First-principles data

DFT-LDA gives Ga2AlP3 [Pm] a calculated widest band gap in the vicinity of the Fermi level of 1.461 eV and a calculated electronic gap between occupied and empty levels of 1.461 eV.
DD-PBE0 gives MgCdZn2S4 [I-42m] a calculated widest band gap in the vicinity of the Fermi level of 3.518 eV and a calculated electronic gap between occupied and empty levels of 3.518 eV.
HSE predicts that a neutral Te vacancy in tetragonal SrTe2 [I4/mcm] (48-atom supercell) has a calculated widest band gap in the vicinity of the Fermi level of 1.081 eV and a calculated electronic gap between occupied and empty levels of 1.081 eV.
DFT-LDA gives Ga2SeS [R3m] a calculated widest band gap in the vicinity of the Fermi level of 1.069 eV and a calculated electronic gap between occupied and empty levels of 1.069 eV.
r2SCAN+D3(BJ)-ATM predicts that rhombohedral Ba2AuP [R-3m] has a calculated widest band gap in the vicinity of the Fermi level of 0.856 eV and a calculated electronic gap between occupied and empty levels of 0.856 eV.
HSE gives substitutional Ga on the Zn site (next to 4 Te) in trigonal HgZn2STe2 [P3m1] (on 1 of 8 sublattice sites) (remark: doubtful) a calculated widest band gap in the vicinity of the Fermi level of 0.292 eV and a calculated electronic gap between occupied and empty levels of 0.000 eV.
HSE12s predicts that triclinic Cd5RuTe6 [P1] (close dopant pair) has a calculated widest band gap in the vicinity of the Fermi level of 0.442 eV and a calculated electronic gap between occupied and empty levels of 0.442 eV.
HSE06+D3(BJ) predicts that a neutral P vacancy (site 4 of 5) in In3Ga3P5As [P3m1] (36-atom cell) has a calculated widest band gap in the vicinity of the Fermi level of 0.654 eV, a calculated electronic gap between occupied and empty levels of 0.000 eV, a total spin magnetic moment of the cell of 1 Bohr magnetons and a max. atomic spin moment ms of 0.099 Bohr magnetons.
GW (G0W0 from r2SCAN) gives tetragonal Li2ClBr [I-42d] a calculated widest band gap in the vicinity of the Fermi level of 8.071 eV and a calculated electronic gap between occupied and empty levels of 8.071 eV.
r2SCAN-L predicts that substitutional Lu on the Ta site in wolframite-type gallium tantalate (on 1 of 8 sublattice sites) has a calculated widest band gap in the vicinity of the Fermi level of 3.192 eV and a calculated electronic gap between occupied and empty levels of 0.266 eV. In the lab, undoped GaTaO4 (P2/c) shows a band gap of 4.61 eV (powder, diffuse reflectance).
B1WC predicts that orthorhombic indium niobate [Pnc2] has a calculated widest band gap in the vicinity of the Fermi level of 4.769 eV and a calculated electronic gap between occupied and empty levels of 4.769 eV.
HSE gives substitutional Br on the I site in orthorhombic Cr2Se2ClI [Pmm2] (on 1 of 4 sublattice sites) a calculated widest band gap in the vicinity of the Fermi level of 1.023 eV, a calculated electronic gap between occupied and empty levels of 1.023 eV, a total spin magnetic moment of the cell of 24 Bohr magnetons and a max. atomic spin moment ms of 3.100 Bohr magnetons.
r²SCAN predicts that substitutional Be on the Si site (site 2 of 2) in coesite (silica) (on 1 of 8 sublattice sites) has a calculated widest band gap in the vicinity of the Fermi level of 5.516 eV and a calculated electronic gap between occupied and empty levels of 0.700 eV. In experiments on undoped SiO2 (phase not stated), the band gap is 9.0 eV (indirect).
AM05 gives zinc-blende GaN [F-43m] a calculated widest band gap in the vicinity of the Fermi level of 1.827 eV and a calculated electronic gap between occupied and empty levels of 1.827 eV. Measurements on GaN (F-43m) find a band gap of 3.23 eV (β, 300 K, direct).
HSE gives substitutional Mg on the Fe site in cubic Fr3FeF6 [Fm-3m] (on 1 of 4 sublattice sites) a calculated widest band gap in the vicinity of the Fermi level of 4.209 eV, a calculated electronic gap between occupied and empty levels of 0.000 eV, a total spin magnetic moment of the cell of 14 Bohr magnetons and a max. atomic spin moment ms of 4.078 Bohr magnetons.
HSE predicts that a free-standing 2D crystal of Bi2In3SbTe9 has a calculated widest band gap in the vicinity of the Fermi level of 0.662 eV and a calculated electronic gap between occupied and empty levels of 0.662 eV.
HSE predicts that substitutional Te on the S site (site 1 of 2) in monoclinic Ag2In2S3Se [C2] (on 1 of 12 sublattice sites) has a calculated widest band gap in the vicinity of the Fermi level of 1.293 eV and a calculated electronic gap between occupied and empty levels of 1.293 eV.
GGA-PBEsol gives substitutional In on the Ti site in baddeleyite-type titanium dioxide [P21/c] (on 1 of 8 sublattice sites) a calculated widest band gap in the vicinity of the Fermi level of 2.340 eV and a calculated electronic gap between occupied and empty levels of 0.000 eV. Experiment gives undoped TiO2 (phase not stated) a band gap of 3.05 eV (at T above 800 K).
HSE06+D3 gives a neutral S vacancy (site 1 of 5) in trigonal Sn2Pt2S5Se3 [P3m1] (36-atom supercell) a calculated widest band gap in the vicinity of the Fermi level of 1.106 eV and a calculated electronic gap between occupied and empty levels of 1.106 eV.
DD-r2SCANH predicts that a neutral Sb antisite on the As site (next to 1 Al and 3 Ga) in monoclinic Ga2Al2AsSb3 [Pm] (32-atom supercell) has a calculated widest band gap in the vicinity of the Fermi level of 1.271 eV and a calculated electronic gap between occupied and empty levels of 1.271 eV.
HLE17 gives orthorhombic BaPbSn2O6 [Pmm2] a calculated widest band gap in the vicinity of the Fermi level of 1.312 eV and a calculated electronic gap between occupied and empty levels of 1.312 eV.
DD-r2SCANH predicts that a neutral Si self-interstitial in hexagonal NaY3SiS7 [P63] (24-atom supercell) has a calculated widest band gap in the vicinity of the Fermi level of 2.020 eV and a calculated electronic gap between occupied and empty levels of 2.020 eV.
MGGAC predicts that Se substituting for Be in BeO [P42/mnm] (1 in 16) has a calculated widest band gap in the vicinity of the Fermi level of 2.605 eV and a calculated electronic gap between occupied and empty levels of 2.605 eV. Experimentally, undoped BeO (wurtzite, P63mc) has a band gap of 10.6 eV.
GGA-PBEsol gives a neutral Li interstitial in SrBi2HfO6 [R3] (30-atom cell) a calculated widest band gap in the vicinity of the Fermi level of 1.365 eV and a calculated electronic gap between occupied and empty levels of 0.108 eV.